DFT results

When ZrTa5C5 [C2/m] is calculated with DFT (PBEsol), the bulk modulus is 290 GPa.
When orthorhombic PbCrO(BO3) [Pnma] is calculated with r²SCAN+U, the bulk modulus is 87 GPa.
We ran r2SCAN meta-GGA on triclinic Al4SiO8 [P-1] and found that its bulk modulus is 177 GPa. Measurements on Al4SiO8 (mullite, Pbam) find a bulk modulus of 167.5 GPa (single crystal, 298 K, derived from single-crystal elastic constants, resonant ultrasound spectroscopy).
We ran r2SCAN meta-GGA on hexagonal MnPtAl [P63/mmc] and found that its bulk modulus is 154 GPa.
When monoclinic CaLa2CoO6 [P21/c] is calculated with r²SCAN+U, the bulk modulus is 146 GPa.
When orthorhombic FeAl6 [Cmcm] is calculated with r2SCAN meta-GGA, the bulk modulus is 119 GPa.
When monoclinic Cu2CdSnTe3S [Cm] is calculated with r2SCAN meta-GGA, the bulk modulus is 53 GPa.
We ran r2SCAN meta-GGA on cubic Hf6Os7Al16 [Fm-3m] and found that its bulk modulus is 176 GPa.
We ran r²SCAN+U+rVV10 on trigonal PbMn2Cl6 [P-31m] and found that its bulk modulus is 41 GPa.
When orthorhombic ScSe5 [Cmcm] is calculated with DFT-LDA, the bulk modulus is 30 GPa.
When hexagonal La2I3Cl3 [P-6] is calculated with r2SCAN meta-GGA, the bulk modulus is 30 GPa.
When orthorhombic AlO(OH) [Pmn21] is calculated with r2SCAN meta-GGA, the bulk modulus is 172 GPa. When it is measured, the bulk modulus is 152 GPa (powder, static compression).
We ran r2SCAN meta-GGA on hexagonal SrLa2Cu6 [P6/mmm] and found that its bulk modulus is 64 GPa.
We ran r²SCAN+rVV10 on LiCuGa2Te4 [I-4] and found that its bulk modulus is 44 GPa.
We ran r2SCAN meta-GGA on rhombohedral Bi3O3Se [R-3] and found that its bulk modulus is 31 GPa.
When hexagonal Sc2InS [P63/mmc] is calculated with r²SCAN+rVV10, the bulk modulus is 84 GPa.
We ran r²SCAN+rVV10 on Ta2NiSe7 [C2/m] and found that its bulk modulus is 39 GPa.
When monoclinic Li4Fe2Si3O10 [C2/c] is calculated with r²SCAN+U, the bulk modulus is 87 GPa.
We ran r2SCAN meta-GGA on Heusler ScAu2In and found that its bulk modulus is 117 GPa.
We ran r2SCAN meta-GGA on β-PtO2 and found that its bulk modulus is 237 GPa. Experimentally, PtO2 (Pa-3) has a bulk modulus of 314 GPa.
When cubic ScTaOs2 [Fm-3m] is calculated with r2SCAN meta-GGA, the bulk modulus is 249 GPa.
We ran r2SCAN meta-GGA on tetragonal AuInAl [P4/nmm] and found that its bulk modulus is 94 GPa.
When Li2SnSe3 [Cc] is calculated with r2SCAN meta-GGA, the bulk modulus is 28 GPa.
We ran r2SCAN meta-GGA on HfZr3N4 [Pm-3m] and found that its bulk modulus is 269 GPa.
We ran r2SCAN meta-GGA on MgIn2S4 [Imma] and found that its bulk modulus is 74 GPa.
When tetragonal CuIn2PS2 [I-4m2] is calculated with r²SCAN+rVV10, the bulk modulus is 74 GPa.
When monoclinic Zn2V2O7 [P21/c] is calculated with r2SCAN meta-GGA, the bulk modulus is 107 GPa. When Zn2V2O7 (C2/c) is measured, the bulk modulus is 58 GPa (powder, synchrotron XRD under pressure).
When tetragonal Sr4InO5 [I4] is calculated with r²SCAN+rVV10, the bulk modulus is 94 GPa.
When tetragonal TaV2C [I4/mmm] is calculated with r2SCAN meta-GGA, the bulk modulus is 250 GPa.
We ran r2SCAN meta-GGA on tetragonal Ga2TeSe2 [I41md] and found that its bulk modulus is 26 GPa.
We ran r2SCAN meta-GGA on orthorhombic Sr3Al8 [Immm] and found that its bulk modulus is 47 GPa.
When Ta2Ru3Pd3 [Pmmm] is calculated with DFT (PBEsol), the bulk modulus is 274 GPa.